First-principles data

compound; symmetry; system; experimental value; method; remark; EA [eV]
(100)-oriented AlPO4 surface; I-4; 7.6 Å thick layer; -; PBE; -; 4.60
zinc-blende CdTe; F-43m; (110) surface, 13.6 Å film; CdTe (F-43m): electron affinity 4.28 eV; revPBE+D3; -; 3.64
PbSn4Se5; I4/mmm; (100) surface, 8.6 Å film; -; PBE; -; 3.74
(100)-oriented In3NAs2 surface; Imm2; 6.0 Å thick layer; -; WC; -; 4.30
tetragonal SrTiO3; I4/mcm; (100) surface, 10.9 Å film; SrTiO3 (perovskite, Pm-3m): electron affinity 4.1 eV (single crystal); LDA; -; 4.06
(010)-oriented Al3AsSb2 surface; Imm2; 6.4 Å thick layer; -; r2SCAN; -; 4.96
(100)-oriented ZnO surface; P42/mnm; 8.3 Å thick layer; ZnO (P63mc): electron affinity 4.2 eV; HSE06@PBE; -; 4.27
(11-20)-oriented AgBiAsI surface; R3m; 12.5 Å thick layer; -; PBE+D3(BJ); doubtful: the cells may differ in a second way, such as a distortion that only some of them made, so their differences needn't come from the stated change; 4.05
Ga8Se5S3; -; neutral S vacancy (site 1 of 3) in a sheet, 32-atom supercell; -; r2SCAN+D3(BJ); -; 4.94
PtPdS4; -; freestanding sheet; -; PBE; -; 4.97
(100)-oriented ZrO2 surface; P42/nmc; 7.1 Å thick layer; ZrO2 (phase not stated): electron affinity 2.5 eV; HSE06@PBE; -; 1.60
(010)-oriented InGaAlAs3 surface; Imm2; 8.2 Å thick layer; -; PBEsol; -; 4.10
(100)-oriented Y2Sc3N5 surface; C2/m; 9.5 Å thick layer; -; PBEsol; -; 2.80
Pb2SeTe; Pmc21; (010) surface, 22.6 Å film; -; PBE; -; 3.33
(0001)-oriented alpha-quartz SiO2 surface; P3121; 7.4 Å thick layer; SiO2 (phase not stated): electron affinity 0.9 eV; PBE+D3; -; 4.89
BiTeI; P63mc; sheet, 4 layers; -; r2SCAN+D4; doubtful; 3.91
(010)-oriented baddeleyite-type HfO2 surface; -; 7.7 Å thick layer; HfO2 (phase not stated): electron affinity 2.5 eV; PBE; -; 1.27
(11-20)-oriented Ga2NAs surface; P3m1; 7.2 Å thick layer; -; PBEsol; -; 4.22
(100)-oriented Ga2Al3P3As2 surface; Imm2; 7.9 Å thick layer; -; r2SCAN; -; 4.10
PbHgSe2; R3m; sheet, 3 layers; -; r2SCAN+D3(BJ); doubtful; 6.04
(010)-oriented HfZrO4 surface; Pc; 15.1 Å thick layer; -; PBE+rVV10L; -; 3.60
(100)-oriented monoclinic Y2O3 surface; C2/m; 4.5 Å thick layer; Y2O3 (Ia-3): electron affinity 1.84 eV; PBEsol; -; 1.93
(10-10)-oriented Sc2AlN3 surface; P-3m1; 5.4 Å thick layer; -; PW91; -; 3.14
2H-WTe2; P63/mmc; freestanding sheet, 1 monolayer; -; PBE+rVV10L; -; 3.63